First-principles data

According to DFT (PBEsol), SrPtZn2 (space group R-3m) (fixed SrPtAl2 cell) has a calculated electronic band gap of 0.00 eV. According to rev-vdW-DF2, GeS2 (space group I-42d) (biaxially strained by +2.4% in the (110) plane) (remark: doubtful: it relaxed to a cell whose proportions differ from the given one's by over 8%; without LO-TO splitting) has a highest Γ-point phonon frequency of 373 cm⁻¹. At the HISS level, NbW2Mo9 (space group Immm) (-1.5% biaxial strain in the (010) plane) shows a DOS near E_F (about ±0.4 eV) of 0.380 states/eV per atom, an E_strain of 11.94 meV per atom and a mean in-plane stress σ_∥ (positive = tensile) of -8.480 GPa. At the mTASK level, Cd2OS (space group P3m1) (at p = 1 GPa) shows a calculated direct gap E_g,dir of 0.931 eV. According to HISS, CaAu2P (space group Cm) has a DOS near E_F (about ±0.2 eV) of 0.352 states/eV per atom and a mean carrier speed at the Fermi energy of 5.395 10⁵ m/s. At the SevenNet-0+D3(BJ) (machine-learned potential) level, RbAlSbH (space group P3m1) shows an isotropic shear modulus μ (Hill approximation) of 11.54 GPa, a VRH-averaged elastic modulus E of 30.45 GPa, an elastic stiffness coefficient c11 of 47.56 GPa, an elastic stiffness coefficient c12 of 20.59 GPa, an elastic stiffness coefficient c13 of 20.00 GPa and an elastic stiffness coefficient c33 of 37.94 GPa. At the DFT (PBEsol) level, SrPtAl (space group P-62m) (remark: without LO-TO splitting) shows a highest Γ-point phonon frequency of 311 cm⁻¹. At the DFT-LDA level, half-Heusler YPtSb (-1.5% uniaxial strain parallel to [111]) (remark: doubtful: the gap is so narrow that the bands may be crossed or inverted) shows a calculated electronic band gap of 0.06 eV. When unstrained YPtSb (F-43m) is measured, the band gap is 0.16 eV (high-temperature resistivity). At the r2SCAN+rVV10 level, Fe2Ga2S5 (space group P-3m1) (remark: not the ground state; doubtful: the cell isn't fully relaxed) shows a DOS near E_F (about ±0.2 eV) of 0.596 states/eV per atom and a spin polarisation near the Fermi level of -99.99 %. At the vdW-DF-cx level, BaCo2Sn2 (space group I4/mmm) (fixed BaIr2Sn2 cell) shows a DOS near E_F (about ±0.2 eV) of 0.812 states/eV per atom, a spin polarisation near the Fermi level of 24.80 % and a largest atomic spin magnetic moment of 0.305 μB. According to r2SCAN meta-GGA, NiTe (space group Cmcm) (fixed PtTe cell) has a ⟨d_NN⟩ of 2.513 Å and an average distance from the Ni site to its 6 nearest neighbors of 2.636 Å. According to mTASK, ordered ZnS0.5Se0.25Te0.25 (space group P-4m2) has an electron effective mass of 0.21 m0. At the RS-DDH level, MgV2O6 (space group C2/m) shows a calculated electronic band gap of 5.03 eV. At the vdW-DF-cx level, CaInICl2 (space group Cmc21) shows a V/N of 31.3 Å³ per atom. At the DFT (PBEsol) level, YGa6AlN8 (space group P-42m) (remark: without LO-TO splitting) shows a highest Γ-point phonon frequency of 726 cm⁻¹. At the DFT (PBEsol) level, BaMg2AgGa (space group I4mm) (on the lattice of BaMg2InGa) shows a calculated electronic band gap of 0.00 eV. At the DFT (PBEsol) level, AlNbO4 (space group F-43m) shows an electron effective mass of 2.21 m0. At the DFT-LDA level, Sr2SnI6 (space group C2/m) ((001) in-plane biaxial strain of +3%, no out-of-plane cell relaxation) (remark: without LO-TO splitting) shows a highest Γ-point phonon frequency of 146 cm⁻¹. At the DFT-LDA level, CaIn2Te4 (space group Cccm) (remark: doubtful) shows an electron effective mass of 0.27 m0. According to DFT (PBEsol), Be2Cd2STe3 (space group Pmm2) (on the lattice of Be2Hg2STe3) has a calculated electronic band gap of 1.07 eV. At the r2SCAN meta-GGA level, Pb2SnZnSe4 (space group Pm) shows a V/N of 31.4 Å³ per atom. According to DFT (PBEsol), ordered Sc0.25Ga0.25Al0.5N (space group Cmmm) has a hole eff. mass (directional harmonic avg.) of 0.591 m0, an isotropic shear modulus μ (Hill approximation) of 155.6 GPa, a VRH-averaged elastic modulus E of 383.5 GPa, a Poisson's ratio (Voigt–Reuss–Hill average) of 0.233 and a longitudinal sound speed in the polycrystalline material of 9.475 km s⁻¹. At the MS2 level, LuBiO4 (space group C2/c) (remark: doubtful: it includes the strain energy of another functional's geometry) shows a ΔE_f of -2.13 eV per atom. According to r2SCAN meta-GGA, Rb2GeCl2Br4 (space group C2/m) has a calculated direct gap E_g,dir of 1.272 eV. At the r2SCAN meta-GGA level, β-ZrSi shows a V/N of 17.6 Å³ per atom. Measurements on it find a volume of 17.49 Å³/atom (diffraction). At the r2SCAN meta-GGA level, CuPt-ordered Ga0.5Al0.5As (at p = 1.5 GPa) shows a volume strain ε_V of -1.923 %. At the BEEF-vdW level, NiCN2 (space group P-6m2) (at 16 GPa) (remark: doubtful: so small a gap may close between the k-points) shows a calculated electronic band gap of 0.02 eV. According to HSE06 hybrid DFT, V6CuAu (space group Pm-3) (remark: doubtful) has a V/N of 13.5 Å³ per atom. At the r2SCAN meta-GGA level, Mn2InC2 (space group Cmmm) (remark: not the ground state; doubtful; without LO-TO splitting) shows a highest Γ-point phonon frequency of 1013 cm⁻¹. At the GW (G0W0@HSE06) level, Be4SO7 (space group F-43m) shows a calculated direct gap E_g,dir of 4.059 eV. According to DFT (PBEsol), tetragonal zircon BiVO4 (space group I41/amd) (biaxially strained by -1.6% in the (001) plane) has a calculated electronic band gap of 2.38 eV. According to PET-OMAD-S (machine-learned potential), WAu5 (space group Cmmm) (remark: without LO-TO splitting) has a highest Γ-point phonon frequency of 152 cm⁻¹.